First-principles data

formula  symmetry  system  experiment  theory  remark  result
stannite-type CuMn2InSe4  I-42m  -2.25% biaxial strain in the (001) plane  -  GGA-PBEsol  -  mean atomic volume 23.1 Å³ per atom
In5GaS8  I-4, tetragonal  +1% uniaxial deformation along [110]  -  r2SCAN+D3(BJ)-ATM  -  density of states N(E) averaged over approximately EF ± 0.4 eV 0.244 states/eV per atom; E_strained − E_unstrained 0.510 meV/atom; uniaxial tensile stress (negative in compression) 0.690 GPa
CaAg5  F-43m, cubic  -  -  GGA-PBEsol  -  density of states N(E) averaged over approximately EF ± 0.2 eV 0.443 states/eV per atom; polycrystalline shear modulus in the Voigt-Reuss-Hill approximation 24.90 GPa; E_VRH 68.05 GPa; C11 110.2 GPa; C12 72.36 GPa; C44 29.91 GPa
Ag3NbS2Te2  C2, monoclinic  -  -  PET-OMat-S (machine-learned potential)  -  min. optical phonon freq. at Γ (imag. as negative) 26.98 cm⁻¹
PbBrI  P21/m, monoclinic  -  -  r2SCAN+rVV10  -  min. optical phonon freq. at Γ (imag. as negative) 17.50 cm⁻¹
LaZnGa2  R-3m, rhombohedral  -  -  r2SCAN meta-GGA  -  density of states N(E) averaged over approximately EF ± 0.2 eV 0.336 states/eV per atom; average vF 6.281 10⁵ m/s; intraband plasma frequency ωp (isotropic average) 4.136 eV; ωp (basal plane) 4.218 eV; Drude plasma energy ħω_p along the c axis 3.967 eV; mean ρ0 × λ over crystal directions 19.76 10⁻¹⁶ Ω m²
Ba4SrO5  I4/m, tetragonal  -  -  rigid-ion Morse (force field)  -  min. optical phonon freq. at Γ (imag. as negative) 88.55 cm⁻¹
Ta2NbMo5  C2/m  -  -  MACE-MPA-0 (machine-learned potential)  -  mean atomic volume 16.6 Å³ per atom
CsTbS2  P63/mmc  -  a = 4.102 Å  GGA-PBEsol  -  lattice parameter a 4.054 angstrom; lattice constant c 15.80 angstrom; calculated density 5.256 g/cm^3; average nearest-neighbor distance 2.922 angstrom
BaAg5  P6/mmm, hexagonal  -  -  OFR2  -  formation enthalpy -0.16 eV atom⁻¹
YCrF6  R-3, rhombohedral  biaxially strained by -4.5% in the (0001) plane, cell otherwise fixed  -  HSE06 hybrid DFT  -  magnetization M 0.38 μB/atom
In2GaAsSb2  P-4m2, tetragonal  at p = 6 GPa  -  r2SCAN meta-GGA  without LO-TO splitting  highest-frequency Γ mode without LO–TO splitting 243 cm⁻¹
V2PdN  P63/mmc, hexagonal  in the Ti2PdN lattice  -  r2SCAN meta-GGA  -  density of states N(E) averaged over approximately EF ± 0.2 eV 0.702 states/eV per atom
CdZn2O3  P31m, trigonal  -  -  GGA-PBEsol  -  mean atomic volume 13.1 Å³ per atom
Ag2ZnPbTe4  I-42m, tetragonal  -  -  PET-MAD-S 1.6 (machine-learned potential)  -  mean atomic volume 33.1 Å³ per atom
MgGa2SeS2Te  P1  -  -  HSE06+BSE  -  refractive index at 589 nm including excitonic effects 2.838
VZr2Se3S3  P1, triclinic  -  -  r2SCAN+D3(BJ)  -  mean atomic volume 22.6 Å³ per atom
TiIrGa5  P4/mmm, tetragonal  -  -  GGA-PBEsol  without LO-TO splitting  highest-frequency Γ mode without LO–TO splitting 255 cm⁻¹
SrLa2CSn  P4/mmm, tetragonal  -  -  HSE06 hybrid DFT  -  density of states N(E) averaged over approximately EF ± 0.4 eV 0.190 states/eV per atom; maximum zone-centre phonon frequency ω_max of the modelled cell 428.5 cm⁻¹
LiCuHfBr6  R3  -  -  HSE06+D3(BJ)  -  computed Eg^dir 3.558 eV
AlSb  P63/mmc  -2% biaxial strain in the (0001) plane  unstrained AlSb (F-43m): highest zone-centre phonon = 319 cm⁻¹ (infrared reststrahlen reflectivity)  HSEsol  without LO-TO splitting  highest-frequency Γ mode without LO–TO splitting 231 cm⁻¹
ZrZnNi4  F-43m, cubic  at p = 2.5 GPa  -  HSE06 hybrid DFT  -  min. optical phonon freq. at Γ (imag. as negative) 86.72 cm⁻¹
LaAgCdAs2  P3m1, trigonal  -  -  SCAN+rVV10  -  CBM effective mass 0.14 m_0
zinc diphosphide (ZnP2)  P63/mmc, hexagonal  in the HgP2 lattice  -  DFT-LDA  -  density of states N(E) averaged over approximately EF ± 0.2 eV 0.184 states/eV per atom
Ti8CuAgZn2  I4/mmm, tetragonal  -  -  PET-OMat-S (machine-learned potential)  -  mean atomic volume 16.4 Å³ per atom
Zr8Ni3Ge  P422  on the lattice of Zr8Si3Ge  -  r2SCAN meta-GGA  -  density of states N(E) averaged over approximately EF ± 0.4 eV 1.218 states/eV per atom
NbMo7  P4/mmm  -  -  AM05  -  mean atomic volume 15.5 Å³ per atom
CaNiBN  P4/nmm, tetragonal  -  -  GGA-PBEsol  -  C33 241.1 GPa; C44 75.47 GPa; Poisson's ratio (Hill) 0.264; longitudinal sound velocity vl (polycrystalline) 7.391 km/s; S-wave velocity of the polycrystalline material 4.183 km/s; Debye temperature derived from elastic moduli 613.8 K
LiInGeF6  P312, trigonal  -  -  r2SCAN+SOC  -  mean atomic volume 15.1 Å³ per atom
HfWGaC  P-3m1, trigonal  -  -  AM05  -  mean atomic volume 14.3 Å³ per atom
CdZnAlIn3O8  R3m  -  -  SevenNet-l3i5 (machine-learned potential)  -  mean atomic volume 13.1 Å³ per atom
hafnium pyrovanadate (HfV2O7)  Pa-3, cubic  -  -  r2SCAN meta-GGA  -  computed band gap 3.05 eV